Computed values

## YAG (Y3Al5O12) (Ia-3d)
r2SCAN0 results
formation energy: -3.65 eV/atom
experimental value: formation enthalpy -3.719 eV/atom (298 K, calorimetry)

## lawrencite (FeCl2) (R-3m)
DFT (PBE) results
formation energy: -0.75 eV/atom
experimental value: formation enthalpy -341 kJ/mol, or -1.178 eV/atom (hexagonal, 298 K)

## orthorhombic RbPSe6 (Pca21)
MS2 results
formation energy: -0.38 eV/atom

## cubic GdPdBi (F-43m)
vdW-DF2 results
formation energy: -0.89 eV/atom

## cubic Co2FeGa (Fm-3m)
r2SCAN+D3 results
formation energy: -0.27 eV/atom
experimental value: formation enthalpy -0.2674 eV/atom (powder, 298 K, high-temperature direct synthesis calorimetry)

## orthorhombic ErSi (Cmcm)
BEEF-vdW, with its ensemble's spread results
formation energy: -0.80 eV/atom

## rocksalt PbTe
revPBE+D3 results
formation energy: -0.37 eV/atom
experimental value: formation enthalpy -70.7 kJ/mol, or -0.366 eV/atom (298 K)

## tetragonal Zr2Ga (I4/mcm)
r2SCAN meta-GGA results
formation energy: -0.53 eV/atom
experimental value: formation enthalpy -160 kJ/mol (give or take 0.022, by direct synthesis calorimetry)

## B1 TiC
r2SCAN+D3 results
formation energy: -1.01 eV/atom
experimental value: formation enthalpy -184.1 kJ/mol, or -0.954 eV/atom (298.15 K, oxygen bomb calorimetry)

## AlB2-type MnB2
PBE+D3 results
formation energy: -0.36 eV/atom
experimental value: formation enthalpy -94.1 kJ/mol (hexagonal, 298.15 K)

## hexagonal ScOs2 (P63/mmc)
PET-MAD (a learned potential that was trained on r2SCAN), at its own relaxed structure and not DFT's results
formation energy: -0.44 eV/atom

## InF3 (R-3c)
HSE06 hybrid DFT results
formation energy: -2.66 eV/atom
experimental value: formation enthalpy -3.0831 eV/atom (298 K)